* WNbS2Se2 [#187], +3% uniaxial strain along [11-20]: PBE+D3(BJ) average volume per atom 19.5 Å^3/atom
* copper magnesium arsenide (CuMg4As3) [#187]: PBE+D3(BJ) density of states within about 0.2 eV of the Fermi energy 0.178 states/eV per atom
* barium lanthanum tantalum oxide (Ba2LaTaO6) [#148]: SevenNet-0 (machine-learned potential) E_form -3.14 eV per atom
* iron cobalt gallium carbide (Fe3Co3Ga2C) [#99], at 6 GPa: rSCAN net spin moment 1.12 Bohr magnetons per atom
* magnesium rhodium phosphide (MgRh6P4) [#187], +2% biaxial strain in the (0001) plane: r2SCAN lattice parameter a 7.167 Å, c-axis lattice parameter 3.447 Å, mass per unit volume 8.292 g/cc, mean NN distance 2.431 Å, d_min(Mg–first shell) 2.884 Å, longest Mg bond length in the first coordination shell 2.929 Å [expt.: unstrained MgRh6P4 (P-6m2): a = 7.029, c = 3.519 Å (X-ray diffraction)]
* zirconium titanium tin telluride (ZrTi2SnTe8) [#12]: PBE+D3(BJ) E_form -0.54 eV per atom
* Na2H6SnO6, freestanding sheet: PBEsol+D3(BJ) E_vac − E_VBM 5.98 eV
* B20 MnSi, -0.8% biaxial strain in the (001) plane: PBEsol mass per unit volume 6.188 g/cc, mean NN distance 2.260 Å, d_min(Mn–first shell) 2.260 Å, longest Mn bond length in the first coordination shell 2.755 Å, out-of-plane strain ε⊥ for the (001) orientation 0.484 % [expt.: unstrained MnSi (P213): density 5.85 g/cm³ (X-ray)]